Simulation summary

AgSbTe [Pnma]; r2SCAN+rVV10; total magnetic moment per atom 0.00 μ_B/atom
H6 Mg1 Sr2 [P3̄]; r2SCAN+rVV10; crystallographic density D_x 3.15 g/cm^3; energy above the lowest-energy combination of other phases -2 meV per atom; atomization energy per atom 2.76 eV per atom
Ba2 Hg1 O3 [R3̄m]; HSE (remark: with a line 95% as strong at 658 cm⁻¹); HSE06 Raman shift of the most intense line 186 cm⁻¹
MgCr2O4 [Fd-3m]; r2SCAN+U (remark: without LO-TO splitting); highest optical phonon frequency at Γ 682 cm⁻¹ [expt.: highest zone-centre phonon 684 cm⁻¹ (single crystal, Raman)]